First-principles data

Crystal & Space group & System & measured & Functional & Remark & Result \\
\hline
Pb5CdTe6 & C2/m & +2% uniaxial strain along [100] & - & DFT-PBEsol & - & total energy per atom referenced to zero strain 1.813 meV atom⁻¹; axial stress under uniaxial loading (tensile positive) 0.898 GPa \\
ordered Ge$_{1.5}$Si$_{1.5}$N$_{4}$ & R3, rhombohedral & - & - & PBE+D3 & - & volume 10.6 Å^3/atom \\
Ni$_{3}$Cu$_{2}$Al$_{5}$ & P4/mmm, tetragonal & +1.5% uniaxial strain parallel to [110] & - & DFT-PBE & - & volume 12.6 Å^3/atom \\
MoSeTe & Pm, monoclinic & +1.5% uniaxial strain parallel to [001] & - & rev-vdW-DF2 & - & longest Se bond length in the first coordination shell 2.562 angstrom; average Poisson strain -0.088 % \\
Ti3Se4Te2 & P-3m1 & - & - & DFT-PBE & - & electronic density of states near the Fermi level (within about 0.2 eV) 0.398 states/eV per atom \\
VMnFe$_{4}$ & P$\bar{6}$m2, hexagonal & - & - & MACE-MPA-0 (machine-learned potential) & - & formation energy from the elements 0.00 eV per atom \\
PtH4 & I41md & - & - & PET-OMAD-S (machine-learned potential) & - & volume 7.9 Å^3/atom \\
rock-salt ScN & Fm-3m & - & Debye temperature = 721 K & DFT (LDA) & - & ν$_{VRH}$ 0.191; longitudinal wave speed c$_{L}$ in a polycrystal 9.999 km/s; polycrystalline shear wave velocity 6.183 km/s; θ$_{D}$ from the mean sound velocity 916.3 K \\
K$_{2}$SeBr$_{3}$I$_{3}$ & R3m, rhombohedral & - & - & DFT-PBEsol & - & m$_{h}$* (harmonic average over directions) 0.812 m_e \\
Ba$_{2}$ZrNbO$_{6}$ & Fm$\bar{3}$m, cubic & - & - & DFT-PBE & - & wavenumber of the lowest-lying optical phonon at the Brillouin zone centre (negative if imaginary) 102.2 cm-1 \\
ordered Mg$_{0.5}$Zn$_{0.5}$F$_{2}$ & I4$_{1}$/amd, tetragonal & at a pressure of 5 GPa & - & DFT-PBE & - & electron effective mass 0.47 m_e \\
Cd3HgTe4 & P3m1 & +0.5% biaxial strain in the (0001) plane & - & Stillinger-Weber (force field) & - & total energy per atom referenced to zero strain 0.412 meV atom⁻¹; average in-plane stress (σ$_{xx}$ + σ$_{yy}$)/2 (tensile > 0) 0.386 GPa \\
HfTaNbC$_{3}$ & P$\bar{3}$m1, trigonal & P$\bar{3}$m1 atomic arrangement with 33% mixed pairs & - & PET-OMat-S (machine-learned potential) & - & G$_{VRH}$ 180.4 GPa; Hill-averaged Young's modulus 443.6 GPa; highest zone-center phonon frequency of the computed cell 680.4 cm-1; ΔE vs. P3m1 order 3.817 meV atom⁻¹; ν$_{VRH}$ 0.229; longitudinal wave speed c$_{L}$ in a polycrystal 6.665 km/s \\
zinc-blende Sn$_{0.5}$Ge$_{0.5}$ & - & - & - & SevenNet-0 (machine-learned potential) & - & volume 30.0 Å^3/atom \\
CdZnSSe & P3m1 & - & Cd0.5Zn0.5S0.5Se0.5 (wurtzite, P63mc): band gap = 2.45 eV (film, 300 K, optical transmission) & GW (G0W0@PBE) & - & calculated band gap 1.56 eV \\
Sn2GeTe3 & P-3m1 & +1.6% biaxial strain in the (10-10) plane, other dimensions held & - & DFT-PBEsol & - & total energy per atom referenced to zero strain 5.111 meV atom⁻¹; average in-plane stress (σ$_{xx}$ + σ$_{yy}$)/2 (tensile > 0) 1.825 GPa \\
NbPO5 & P4/nmm & +4.5% shear strain between [001] and [100] & - & PET-OMAD-S (machine-learned potential) & - & total energy per atom referenced to zero strain 2.959 meV atom⁻¹; shear stress 1.738 GPa \\
cubic PbTiO3 & Pm-3m & started as Pm-3m & PbTiO3 (P4mm): formation enthalpy = -2.468 eV/atom (single crystal, 298 K, Knudsen effusion mass spectrometry with DSC heat capacities) & DFT (LDA) & doubtful: it includes the strain energy of another functional's geometry & formation energy from the elements -2.61 eV per atom \\
ZnSiO3 & C2/m & - & - & DFT (LDA) & - & θ$_{D}$ from the mean sound velocity 545.6 K \\
Ni$_{2}$Cu$_{3}$Al$_{3}$ & C2/m, monoclinic & - & - & PET-OMat-S (machine-learned potential) & - & G$_{VRH}$ 50.82 GPa; Hill-averaged Young's modulus 133.4 GPa; ν$_{VRH}$ 0.313; longitudinal wave speed c$_{L}$ in a polycrystal 5.393 km/s; polycrystalline shear wave velocity 2.814 km/s; θ$_{D}$ from the mean sound velocity 403.0 K \\
Ca$_{2}$NiOsO$_{6}$ & P2$_{1}$/c, monoclinic & - & - & PBE+U & - & largest on-site spin moment 1.750 μ_B \\
MnCoPdNi & Pmmm, orthorhombic & - & - & DFT-PBE & - & calculated band gap 0.00 eV \\
Na$_{2}$GaAlO$_{4}$ & C2/m, monoclinic & - & - & DFT (LDA) & doubtful: it includes the strain energy of another functional's geometry & formation energy from the elements -2.51 eV per atom \\
CuAu-ordered Ga$_{0.5}$In$_{0.5}$P & P$\bar{4}$m2, tetragonal & - & - & PBE+D3(BJ) & - & volume 22.9 Å^3/atom \\